First-principles data

| Crystal | Space group | Case | Functional | Remark | Result | measured |
|---|---|---|---|---|---|---|
| Ti3GaC | Pm-3m, cubic | - | LDA | - | mean density of states in a window of roughly ±0.2 eV centred on EF 0.590 states/eV per atom; arithmetic mean of the Voigt and Reuss shear moduli 107.0 GPa; VRH Young's modulus 267.4 GPa; elastic constant C11 375.9 GPa; elastic constant C12 78.31 GPa; elastic constant C44 85.64 GPa | - |
| wurtzite MgS | P6_3mc, hexagonal | - | r2SCAN | - | cell volume per atom 22.7 Å3/atom | MgS (Fm-3m): volume = 17.61 Å³/atom (diffraction) |
| GaBAl3O8 | Cm, monoclinic | - | LAK | doubtful: the average over energy may be far from the value at the Fermi level itself, and can even change the other way | mean density of states in a window of roughly ±0.4 eV centred on EF 0.398 states/eV per atom | - |
| Ta2MnPt9 | P4/mmm | on the lattice of Zr2MnPt9 | SevenNet-l3i5 (machine-learned potential) | - | elastic constant C44 45.46 GPa; polycrystalline Poisson's ratio ν (Hill average) 0.385; longitudinal wave speed cL in a polycrystal 3.796 km/s; isotropic aggregate VS 1.641 km/s; Debye temperature from elastic constants 217.6 K | - |
| Zr2SnS6 | P-3m1, trigonal | biaxial ε∥ = -3.6%, (0001) plane | rev-vdW-DF2 | - | cell volume per atom 21.4 Å3/atom | - |
| Ge2BiSe3 | C2/m, monoclinic | - | r2SCAN+rVV10 | - | calculated energy band gap 0.39 eV | - |
| Ba3Ga4Ge2 | C2/m, monoclinic | biaxial ε∥ = -1.5%, (001) plane | r2SCAN | doubtful | longest Ba bond length in the first coordination shell 3.636 Å | - |
| Pb3CdS4 | P4/mmm | - | PET-MAD-S 1.6 (machine-learned potential) | - | K0 57 GPa | - |
| LaCoSn4 | Cmcm, orthorhombic | - | LDA | doubtful: it includes the strain energy of another functional's geometry | enthalpy of formation -0.44 eV/atom | - |
| Na2SrSiSe4 | I-42m | - | HSE06 | - | density ρ 3.647 g cm⁻³; average distance from each atom to its closest neighbor 2.529 Å; lattice parameter along the a axis 7.506 Å; cell parameter along the c axis 7.719 Å; average nearest-neighbor distance at the 18-coordinate Sr site 3.826 Å | - |
| Sr4As2ClBr | P-1, triclinic | pressure: 1.5 GPa | PET-MAD-S 1.6 (machine-learned potential) | - | cell volume per atom 30.3 Å3/atom | - |
| Na2SeO4 | Cmcm, orthorhombic | -0.75% uniaxial deformation along [010] | PBEsol | - | hole effective mass (harmonic mean over directions) 3.241 m0; strain energy 0.240 meV atom⁻¹; uniaxial stress σ (positive in tension) -0.486 GPa | - |
| Ge2Cd2S3Te | Cm, monoclinic | - | PET-MAD-S 1.6 (machine-learned potential) | - | enthalpy of formation -0.39 eV/atom | - |
| In2SbAs | P-4m2, tetragonal | - | PBEsol | - | cell volume per atom 31.4 Å3/atom | - |
| Ba2CdSe2F2 | P-4m2, tetragonal | - | MS0 | - | calculated minimum vertical band gap 2.413 eV | - |
| C14H16Cl2N2O6 | P-1, triclinic | biaxial ε∥ = -2.4%, (100) plane | rVV10 | - | strain energy 1.022 meV atom⁻¹; half-trace of the in-plane stress tensor (compression negative) -0.740 GPa | - |
| Zn4SeTe2S | Cm, monoclinic | +0.8% uniaxial deformation along [001] | r2SCAN | - | calculated energy band gap 1.36 eV | - |
| MgBi2O6 | Cmmm, orthorhombic | - | HSE12 | doubtful: it includes the strain energy of another functional's geometry | energy per atom referenced to the P42/mnm atomic arrangement 59.92 meV atom⁻¹ | - |
| RuCu2O2F4 | C2/m, monoclinic | - | PBEsol | - | E_onset (α = 10 μm⁻¹) 0.792 eV; reflectivity R(λ = 589 nm) 71.88 %; refractive index at 589 nm 0.350; k at 589 nm 1.775; refractive index at 193 nm 1.618; k at 193 nm 0.317 | - |
| Sc2PdSi2 | C2/m, monoclinic | +2.4% uniaxial deformation along [001] | HSE06 | - | cell volume per atom 17.4 Å3/atom | - |
| SbGaO2Se | P4mm, tetragonal | - | PBEsol | - | enthalpy of formation -1.19 eV/atom | - |
| Sn2Ge3Se5 | Immm, orthorhombic | biaxial ε∥ = +1.5%, (001) plane | PET-MAD-S 1.6 (machine-learned potential) | - | cell volume per atom 24.9 Å3/atom | - |
| Ga4Al4Se7S | P3m1, trigonal | pressure: 1.5 GPa | PET-MAD-S 1.6+D3(BJ) (machine-learned potential) | - | cell volume per atom 23.2 Å3/atom | - |
| Mn2SnSe4 | I-42m, tetragonal | - | LDA | - | effective mass of electrons 0.68 m0 | - |